Simulation summary

crystal	symmetry	case	method	remark	result	experiment
Al2GaInN4	P-42m, tetragonal	-	r2SCAN+SOC	-	calculated minimum vertical band gap 2.371 eV	-
CaLi4P2	R-3m	-	HSE06	-	calculated minimum vertical band gap 2.800 eV; directionally averaged hole effective mass (harmonic mean) 0.410 mₑ	-
CdCuZn2	P4/mmm	-	HSE06	doubtful: it includes the strain energy of another functional's geometry	enthalpy of formation 0.00 eV per atom	-
CoAg2Br4	I-42m, tetragonal	-	BEEF-vdW	-	directionally averaged hole effective mass (harmonic mean) 2.006 mₑ; largest local spin magnetic moment μ_spin 2.414 μB	-
CdAl4P4Te	R3m	on the lattice of CdAl4P4Se	HSE06	-	average nearest-neighbor distance ⟨dNN⟩ 2.383 Å; average nearest-neighbor distance at the 4-coordinate Te site 2.687 Å	-
Mg4CdS2Te3	Cm, monoclinic	-	WC	-	conduction-band effective mass 0.18 mₑ	-
Mg3Cd5Se4Te4	R3m, rhombohedral	-	r2SCAN	-	enthalpy of formation -0.87 eV per atom	-
rocksaline MoMgN2	-	+1% biaxial strain in the (0001) plane	LDA	-	mean atomic volume 9.5 Å³ per atom	unstrained MoMgN2 (P63/mmc): volume 9.68 Å³/atom (298 K, diffraction)
BiLaBa2O6	C2/m, monoclinic	-4.5% uniaxial strain along [010], other dimensions held	HSE06	-	minimum optical phonon frequency ω_min at the Γ point (imaginary modes negative) 31.21 1/cm	-
AgY2Si	Amm2, orthorhombic	-	PBEsol	-	bulk modulus K 80 GPa	-
InCu2AgSe4	I-42m, tetragonal	on the lattice of AgCd2InSe4	PET-MAD-S 1.6 (machine-learned potential)	without LO-TO splitting	highest optical phonon frequency at Γ 163 1/cm	-
CsK3Zn2Se4	Cm	-	PBEsol	doubtful	directionally averaged hole effective mass (harmonic mean) 1.457 mₑ	-